First-principles data

At the PBEsol level, A15 Ta$_{3}$Au shows an atomic volume of 17.3 Å3/atom. As measured, it has a volume of 17.78 Å³/atom (diffraction).

According to PBEsol, NbCo$_{2}$ (space group #194) (-4.5% (10$\bar{1}$0) biaxial strain) has a unit-cell edge length c of 7.307 Å, a crystallographic density D$_{x}$ of 10.02 g/cc, a mean nearest-neighbor separation of 2.377 Å, a distance from niobium to the closest atom in its first coordination shell of 2.617 Å, a first-shell Nb bond distance (max.) of 2.932 Å and a lattice strain Δd/d$_{0}$ of the (10$\bar{1}$0) planes of 4.167 %.